First-principles data

tetragonal As1 Ga3 Sb2 [I$\bar{4}$m2, No. 119], (100)-oriented surface, 4.2 Å film | PBEsol+D3(BJ) | electron affinity 3.87 eV
monoclinic InGaO$_{3}$ [C2/m, No. 12], (100)-oriented surface, 6.5 Å film | revPBE+D3(BJ) | electron affinity 4.84 eV
α-MgH$_{2}$ [P4$_{2}$/mnm, No. 136], (001)-oriented surface, 12.0 Å film | r2SCAN | electron affinity 1.73 eV
tetragonal Cd1 Mo1 O6 Te1 [P$\bar{4}$2$_{1}$m, No. 113], ultrathin sheet, 2 layers | HSE06@PBE | electron affinity 4.32 eV
brannerite-type CdV$_{2}$O$_{6}$, (010)-oriented surface, 5.3 Å film | PBE | electron affinity 4.87 eV
HfSnO4 [Cmmm], (010) surface, 6.9 Å film | PBE | electron affinity 4.92 eV
hexagonal-diamond Ge, (10$\bar{1}$0)-oriented surface, 10.4 Å film, hydrogen-capped | r2SCAN+rVV10 | electron affinity 3.51 eV
Ba2PtH6 [Cmce], (110) surface, 10.9 Å film | HSE06 | electron affinity 1.37 eV
monoclinic InSe, ultrathin sheet, 3 layers | PBEsol+D3(BJ) | electron affinity 4.11 eV; vs measured: InSe (layered, R3m): electron affinity 4.45 eV (few layers)
2H-GaS, ultrathin sheet, 1 layer | PBE0@PBE | electron affinity 3.13 eV
orthorhombic Al1 Ga2 Sb3 [Imm2, No. 44], (100)-oriented surface, 6.5 Å film | TPSS | electron affinity 4.62 eV
rhombohedral Bi1 Lu1 Sb1 Sc1 [R3m, No. 160], (11$\bar{2}$0)-oriented surface, 4.3 Å film | WC | electron affinity 3.82 eV
wurtzite GaAs [P63mc], (10-10) surface, 10.5 Å film | PBEsol | electron affinity 4.08 eV; vs measured: GaAs (cubic, F-43m): electron affinity 4.07 eV
orthorhombic C1 Si2 [Imm2, No. 44], (100)-oriented surface, 8.0 Å film | RPBE | electron affinity 4.89 eV
β-Ga$_{2}$Se$_{3}$, (010)-oriented surface, 18.0 Å film | HSE06@PBE | electron affinity 3.99 eV
orthorhombic O4 Si1 Ti1 [Cmmm, No. 65], (100)-oriented surface, 9.4 Å film | LDA+U | electron affinity 6.87 eV
rhombohedral Cl3 Cs2 I3 Pt1 [R3m, No. 160], (11$\bar{2}$0)-oriented surface, 16.1 Å film | PBEsol | electron affinity 4.67 eV
TiO2(B) [C2/m], (100) surface, 5.9 Å film | PBE | electron affinity 4.54 eV; vs measured: TiO2 (rutile, P42/mnm): electron affinity 3.9 eV (approximate)
trigonal ordered GaSe$_{0.5}$S$_{0.5}$ [P3m1, No. 156], ultrathin sheet, 3 layers | optB88-vdW (remark: doubtful) | electron affinity 4.16 eV
wurtzite AlP [P6$_{3}$mc, No. 186], (10$\bar{1}$0)-oriented surface, 13.4 Å film | PBE+D3 | electron affinity 3.91 eV
orthorhombic Al1 As3 Ga2 [Imm2, No. 44], (010)-oriented surface, 12.1 Å film | r2SCAN | electron affinity 4.15 eV
orthorhombic Mg1 O3 Zn2 [Imm2, No. 44], (010)-oriented surface, 19.4 Å film | LAK | electron affinity 4.17 eV
2H-WSSe, ultrathin sheet, 3 layers | PBE0@PBE (remark: doubtful) | electron affinity 2.73 eV
monoclinic ordered PdTe$_{0.5}$Se$_{1.5}$ [P2$_{1}$, No. 4], (100)-oriented surface, 12.1 Å film | PBE | electron affinity 4.28 eV
tetragonal Al1 Ge1 Na1 [P4/nmm, No. 129], (100)-oriented surface, 4.2 Å film | RPBE | electron affinity 2.95 eV
ferroelectric NaNO$_{2}$, (110)-oriented surface, 15.2 Å film | PBEsol | electron affinity 3.33 eV
monoclinic ordered In$_{0.25}$Ga$_{0.25}$Al$_{0.5}$Sb [Cm, No. 8], (010)-oriented surface, 8.8 Å film | PBEsol | electron affinity 4.09 eV
orthorhombic ordered AlP$_{0.8}$As$_{0.2}$ [Imm2, No. 44], (100)-oriented surface, 3.9 Å film | r2SCAN | electron affinity 3.63 eV
ordered In$_{0.5}$Ga$_{0.5}$S, ultrathin sheet | PBE (remark: doubtful) | electron affinity 4.36 eV
ε-MoO$_{3}$, ultrathin sheet, 1 layer | HSE06@PBE | electron affinity 6.33 eV; vs measured: MoO3 (Pnma): electron affinity 6.4 eV
WC-type TaAs, (11$\bar{2}$0)-oriented surface, 6.8 Å film | PBE | electron affinity 4.39 eV
rhombohedral ordered LiTa$_{0.5}$Nb$_{0.5}$O$_{3}$ [R$\bar{3}$, No. 148], (11$\bar{2}$0)-oriented surface, 5.2 Å film | PBE | electron affinity 3.66 eV